Simulation summary

At the PBEsol level, Ta2O5 (Cmmm) (+2.4% biaxial strain in the (100) plane) shows a lowest optical phonon at the zone centre (negative if imaginary) of -216.4 cm⁻¹.
According to PBEsol, w-boron nitride (P6₃mc) has a volume of 6 Å³/atom. When BN (F-43m) is measured, the volume is 5.91 Å³/atom (diffraction).
At the r²SCAN level, Ga2AlAs3 (P3m1) shows a lattice constant a of 4.011 Å, a lattice constant c of 9.820 Å, a density of 4.749 g/cm³ and a mean distance to the nearest neighbour of 2.454 Å.
At the r²SCAN level, LaPrPt₁₀ (Immm) shows an energy of formation of -0.8 eV/atom.